Q: What does DFT-PBEsol give for intermetallic Ag$_2$AuSn (Pmmn, No. 59)?
A: The density of states N(E) averaged over approximately E$_F$ ± 0.2 eV is 0.293 states/eV per atom.

Task: estimate the DFT-PBE result for a two-dimensional (2D) nanosheet of Mo₄SSeTe₆ (remark: doubtful).
Answer: workfunction 4.7 eV

As measured, ILaO (P4/nmm) has a = 4.14, c = 9.13 Å (PbFCl type).
Task: estimate the DFT-PBE result for PbFCl-type ILaO (remark: doubtful).
Answer: c-axis lattice parameter 10.17 Å

Measurements on Ni (Fm-3m) find a bulk modulus of 186 GPa.
Q: What does DFT-PBEsol give for Ni (Fm-3m)?
A: The bulk modulus B$_0$ is 231 GPa.